Calculated properties

With DFT (PBEsol), we obtain for cubic W3In (Pm-3n, #223) a Poisson's ratio (Voigt–Reuss–Hill average) of 0.306, a longitudinal wave velocity of the polycrystalline aggregate of 4.923 km/s, an aggregate shear-wave velocity VS of 2.605 km/s and a Debye temperature derived from elastic moduli of 341.1 K. Calculations on cubic Ba3GeO5 (P-43m, #215) with HSE06 hybrid DFT yield a Poisson's ratio (Voigt–Reuss–Hill average) of 0.350, a longitudinal wave velocity of the polycrystalline aggregate of 4.497 km/s, an aggregate shear-wave velocity VS of 2.163 km/s and a Debye temperature derived from elastic moduli of 270.8 K. Calculations on monoclinic CoWMo6 (C2/m, #12) with DFT (PBEsol) (remark: not the ground state) yield a Poisson's ratio (Voigt–Reuss–Hill average) of 0.313, a longitudinal wave velocity of the polycrystalline aggregate of 6.099 km/s, an aggregate shear-wave velocity VS of 3.180 km/s and a Debye temperature derived from elastic moduli of 430.8 K. With N12, we obtain for cubic CaTiIrIn (F-43m, #216) a Poisson's ratio (Voigt–Reuss–Hill average) of 0.344, a longitudinal wave velocity of the polycrystalline aggregate of 4.374 km/s, an aggregate shear-wave velocity VS of 2.132 km/s and a Debye temperature derived from elastic moduli of 272.6 K. With DFT (PBEsol), we obtain for cubic MnSnF6 (Fm-3m, #225) (remark: not the ground state) a Poisson's ratio (Voigt–Reuss–Hill average) of 0.339, a longitudinal wave velocity of the polycrystalline aggregate of 5.704 km/s, an aggregate shear-wave velocity VS of 2.817 km/s and a Debye temperature derived from elastic moduli of 368.2 K. With DFT (PBEsol), we obtain for cubic Hf3ZrO (Pm-3m, #221) a Poisson's ratio (Voigt–Reuss–Hill average) of 0.270, a longitudinal wave velocity of the polycrystalline aggregate of 4.573 km/s, an aggregate shear-wave velocity VS of 2.566 km/s and a Debye temperature derived from elastic moduli of 325.8 K. With HSE06 hybrid DFT, we obtain for NbV3C4 (Pm-3m) a Poisson's ratio (Voigt–Reuss–Hill average) of 0.201, a longitudinal wave velocity of the polycrystalline aggregate of 10.14 km/s, an aggregate shear-wave velocity VS of 6.204 km/s and a Debye temperature derived from elastic moduli of 967.3 K. Calculations on cubic Fr2RbBiF6 (Fm-3m, #225) with DFT (PBEsol) yield a Poisson's ratio (Voigt–Reuss–Hill average) of 0.374. With DFT (PBEsol), we obtain for cubic V6IrNi (Pm-3, #200) a Poisson's ratio (Voigt–Reuss–Hill average) of 0.293, a longitudinal wave velocity of the polycrystalline aggregate of 6.559 km/s, an aggregate shear-wave velocity VS of 3.549 km/s and a Debye temperature derived from elastic moduli of 504.5 K. Calculations on cubic Cr2Pt (Fd-3m, #227) with DFT (PBEsol) yield a Poisson's ratio (Voigt–Reuss–Hill average) of 0.366, a longitudinal wave velocity of the polycrystalline aggregate of 5.370 km/s, an aggregate shear-wave velocity VS of 2.466 km/s and a Debye temperature derived from elastic moduli of 357.8 K. Calculations on Ba2RhNbO6 (Fm-3m) with r2SCAN meta-GGA yield a Poisson's ratio (Voigt–Reuss–Hill average) of 0.265, a longitudinal wave velocity of the polycrystalline aggregate of 6.576 km/s, an aggregate shear-wave velocity VS of 3.718 km/s and a Debye temperature derived from elastic moduli of 519.7 K. With SevenNet-l3i5 (machine-learned potential), we obtain for LuRu2B2 (I4/mmm) a Poisson's ratio (Voigt–Reuss–Hill average) of 0.318, a longitudinal wave velocity of the polycrystalline aggregate of 5.352 km/s, an aggregate shear-wave velocity VS of 2.763 km/s and a Debye temperature derived from elastic moduli of 395.9 K. Calculations on cubic Mo3Cr (Pm-3n, #223) with r2SCAN meta-GGA yield a Poisson's ratio (Voigt–Reuss–Hill average) of 0.323, a longitudinal wave velocity of the polycrystalline aggregate of 6.613 km/s, an aggregate shear-wave velocity VS of 3.380 km/s and a Debye temperature derived from elastic moduli of 459.3 K. With SevenNet-l3i5 (machine-learned potential), we obtain for ZrTiCl6 (Fm-3m) (remark: not the ground state) a Poisson's ratio (Voigt–Reuss–Hill average) of 0.286, a longitudinal wave velocity of the polycrystalline aggregate of 5.364 km/s, an aggregate shear-wave velocity VS of 2.938 km/s and a Debye temperature derived from elastic moduli of 311.2 K. With r2SCAN meta-GGA, we obtain for CsCl-type MgSc a Poisson's ratio (Voigt–Reuss–Hill average) of 0.240. Calculations on WMn2 (Fd-3m) with DFT (PBEsol) yield a Poisson's ratio (Voigt–Reuss–Hill average) of 0.318, a longitudinal wave velocity of the polycrystalline aggregate of 6.137 km/s, an aggregate shear-wave velocity VS of 3.173 km/s and a Debye temperature derived from elastic moduli of 461.7 K. Calculations on cubic Nb3Au (Pm-3n, #223) with PET-OMAD-S (machine-learned potential) yield a Poisson's ratio (Voigt–Reuss–Hill average) of 0.359, a longitudinal wave velocity of the polycrystalline aggregate of 4.700 km/s, an aggregate shear-wave velocity VS of 2.201 km/s and a Debye temperature derived from elastic moduli of 285.2 K. Experiment gives it a Debye temperature of 253 K (by calorimetry). With DFT (PBEsol), we obtain for orthorhombic VNiIrPt (Pmmm, #47) a Poisson's ratio (Voigt–Reuss–Hill average) of 0.289, a longitudinal wave velocity of the polycrystalline aggregate of 5.481 km/s, an aggregate shear-wave velocity VS of 2.986 km/s and a Debye temperature derived from elastic moduli of 421.5 K. With DFT-LDA, we obtain for NbPtGa (F-43m) a Poisson's ratio (Voigt–Reuss–Hill average) of 0.329, a longitudinal wave velocity of the polycrystalline aggregate of 5.098 km/s, an aggregate shear-wave velocity VS of 2.571 km/s and a Debye temperature derived from elastic moduli of 330.4 K. Calculations on cubic RbTaF6 (rubidium hexafluorotantalate(V)) (Fm-3m, #225) with DFT-LDA yield a Poisson's ratio (Voigt–Reuss–Hill average) of 0.379. With SevenNet-0 (machine-learned potential), we obtain for cubic Cd4In6O12Te (I-43m, #217) a Poisson's ratio (Voigt–Reuss–Hill average) of 0.400, a longitudinal wave velocity of the polycrystalline aggregate of 4.226 km/s, an aggregate shear-wave velocity VS of 1.728 km/s and a Debye temperature derived from elastic moduli of 211.3 K. Calculations on trigonal Al3NPSb (P3m1, #156) with DFT (PBEsol) yield a Poisson's ratio (Voigt–Reuss–Hill average) of 0.341, a longitudinal wave velocity of the polycrystalline aggregate of 5.445 km/s, an aggregate shear-wave velocity VS of 2.673 km/s and a Debye temperature derived from elastic moduli of 336.3 K. With DFT (PBEsol), we obtain for orthorhombic HfAg (Pmma, #51) a Poisson's ratio (Voigt–Reuss–Hill average) of 0.373, a longitudinal wave velocity of the polycrystalline aggregate of 3.685 km/s, an aggregate shear-wave velocity VS of 1.660 km/s and a Debye temperature derived from elastic moduli of 209.9 K. With DFT-LDA, we obtain for cubic ZnSnF6 (zinc hexafluorostannate) (Fm-3m, #225) a Poisson's ratio (Voigt–Reuss–Hill average) of 0.346, a longitudinal wave velocity of the polycrystalline aggregate of 6.188 km/s, an aggregate shear-wave velocity VS of 3.001 km/s and a Debye temperature derived from elastic moduli of 405.8 K. Calculations on cubic K2TiTaO6 (Fm-3m, #225) with DFT (PBEsol) yield a Poisson's ratio (Voigt–Reuss–Hill average) of 0.249, a longitudinal wave velocity of the polycrystalline aggregate of 7.651 km/s, an aggregate shear-wave velocity VS of 4.425 km/s and a Debye temperature derived from elastic moduli of 632.8 K. With DFT (PBEsol), we obtain for Cs2RuBr2Cl4 (I4/mmm) a Poisson's ratio (Voigt–Reuss–Hill average) of 0.276, a longitudinal wave velocity of the polycrystalline aggregate of 2.214 km/s, an aggregate shear-wave velocity VS of 1.231 km/s and a Debye temperature derived from elastic moduli of 131.3 K. With DFT (PBEsol), we obtain for CdNbCu4 (F-43m) a Poisson's ratio (Voigt–Reuss–Hill average) of 0.327, a longitudinal wave velocity of the polycrystalline aggregate of 5.110 km/s, an aggregate shear-wave velocity VS of 2.592 km/s and a Debye temperature derived from elastic moduli of 363.1 K. With HSE03, we obtain for cubic La6Al2O (Fm-3m, #225) a Poisson's ratio (Voigt–Reuss–Hill average) of 0.248, a longitudinal wave velocity of the polycrystalline aggregate of 3.753 km/s, an aggregate shear-wave velocity VS of 2.174 km/s and a Debye temperature derived from elastic moduli of 233.3 K. Calculations on TaWAl2 (Pm) with DFT (PBEsol) yield a Poisson's ratio (Voigt–Reuss–Hill average) of 0.305, a longitudinal wave velocity of the polycrystalline aggregate of 5.129 km/s, an aggregate shear-wave velocity VS of 2.718 km/s and a Debye temperature derived from elastic moduli of 361.3 K. Calculations on orthorhombic Sr2AlAu (Amm2, #38) with DFT (PBEsol) yield a Poisson's ratio (Voigt–Reuss–Hill average) of 0.350, a longitudinal wave velocity of the polycrystalline aggregate of 3.015 km/s, an aggregate shear-wave velocity VS of 1.447 km/s and a Debye temperature derived from elastic moduli of 155.0 K. Calculations on cubic Zr6CuAg (Pm-3, #200) with DFT (PBEsol) yield a Poisson's ratio (Voigt–Reuss–Hill average) of 0.340, a longitudinal wave velocity of the polycrystalline aggregate of 4.675 km/s, an aggregate shear-wave velocity VS of 2.303 km/s and a Debye temperature derived from elastic moduli of 283.8 K. Calculations on cubic Nb6RhAu (Pm-3, #200) with DFT (PBEsol) yield a Poisson's ratio (Voigt–Reuss–Hill average) of 0.318, a longitudinal wave velocity of the polycrystalline aggregate of 5.582 km/s, an aggregate shear-wave velocity VS of 2.882 km/s and a Debye temperature derived from elastic moduli of 373.8 K.